Simulation summary

formula; space group; system; theory; result; observed
MgAgCs₃Se₂I₂; I-4m2; -; DFT-r2SCAN; "theoretical density 4.69 g/cm^3; formation energy with respect to competing phases 11 meV per atom; energy of cohesion 2.99 eV atom⁻¹"; -
Y₃Ge₆N₁₁; P4bm; -; r2SCANh; total magnetic moment per atom 0.00 μB per atom; -
In₃S₄; P2₁/m; treated as non-magnetic; DFT-r2SCAN; average volume per atom 22.8 Å^3/atom; In3S4 (Fd-3m): volume = 22.02 Å³/atom (diffraction)
ScSeS; P-1; -; DFT-HSE06; lattice thermal conductivity along the most conductive direction at 300 K from the Boltzmann transport equation with HSE06 3.18 W m-1 K-1; -
ordered Mg₀.₂₅Cd₀.₇₅Sb₂; C222; -; r2SCAN+rVV10; "theoretical density 5.93 g/cm^3; formation energy with respect to competing phases 25 meV per atom; energy of cohesion 2.41 eV atom⁻¹"; -
rock-salt SnSe; -; -; DFT-HSE06; total magnetic moment per atom 0.00 μB per atom; -
Mo₃Hf₂Si; P6₃/mmc; (10-10) face; DFT-r2SCAN; E_vac − E_F 4.35 eV; -
ordered Sn₀.₇₅Ge₀.₂₅; P2/c; temperature: 300, bands: hse06, doping: 20; Boltzmann transport at a constant relaxation time (r2SCAN's bands fitted to HSE06's, with spin-orbit coupling); "maximum n-type power factor at 300 K (τ = 10 fs) 0.9 μW/(cm K²); n-type PF_max (best axis, 300 K, τ = 10 fs) 1.0 μW/(cm K²); ratio of the maximum n-type power factor along the best axis to the worst-axis power factor at the same carrier concentration and 300 K 1.2; Seebeck coefficient at 300 K and a hole concentration of 10²⁰ cm⁻³ in the constant relaxation time approximation 62 μV/K; inertial (conductivity) effective mass at 300 K with 10²⁰ holes/cm³ 0.42 mₑ; Fermi surface complexity factor at 300 K for a hole concentration of 10²⁰ cm⁻³ 1.1"; -